First-principles data

trigonal Hg3Zn5S6Se2 (space group P3m1), neutral vacant Hg site (site 1 of 3), 48-atom supercell | HSE (remark: doubtful: the moment doesn't fit the electron count, so bands are partly filled on this k-mesh) | computed largest eigenvalue gap in the neighborhood of the Fermi level 0.643 eV | computed occupied-unoccupied gap 0.000 eV | net spin magnetization integrated over the cell 0.998 μ_B | max. atomic spin moment ms 0.129 μ_B
monoclinic Al8PAs5Sb2 (space group Pm), neutral Sb on the As site (site 4 of 5), 48-atom supercell | RS-DDH | computed largest eigenvalue gap in the neighborhood of the Fermi level 1.514 eV | computed occupied-unoccupied gap 1.514 eV
hexagonal CsSnSb (space group P63mc), Si at the Sb position, 1/8 substitution | PBE0 (remark: doubtful) | computed largest eigenvalue gap in the neighborhood of the Fermi level 0.316 eV | computed occupied-unoccupied gap 0.316 eV
stannite Cu2ZnSiTe4 (space group I-42m), Ca at the Cu position, 1/8 substitution | HSE | computed largest eigenvalue gap in the neighborhood of the Fermi level 0.906 eV | computed occupied-unoccupied gap 0.000 eV [expt.: undoped Cu2ZnSiTe4 (tetragonal, I-42m): band gap 1.47 eV]
Hf2SnS5Se, freestanding sheet | HSEsol | computed largest eigenvalue gap in the neighborhood of the Fermi level 1.573 eV | computed occupied-unoccupied gap 1.573 eV
monoclinic LaScGeO5 (space group C2/c), S at the O position (site 1 of 3), S doping level: 10% | GW (G0W0@r2SCAN) | computed largest eigenvalue gap in the neighborhood of the Fermi level 4.264 eV | computed occupied-unoccupied gap 4.264 eV
orthorhombic strontium orthostannate (Sr2SnO4) (space group Cmce), Ir at the Sn position, 1/4 substitution | HISS | computed largest eigenvalue gap in the neighborhood of the Fermi level 2.600 eV | computed occupied-unoccupied gap 2.600 eV | net spin magnetization integrated over the cell 1 μ_B | max. atomic spin moment ms 0.627 μ_B [expt.: undoped Sr2SnO4 (Cmce): optical gap 4.6 eV (roughly, at an unstated temperature, by optical absorption)]
monoclinic Cd3HgZn2Te6 (space group Pm), P at the Te position (next to 1 Cd and 3 Zn), 1/12 substitution | HSE | computed largest eigenvalue gap in the neighborhood of the Fermi level 1.263 eV | computed occupied-unoccupied gap 0.000 eV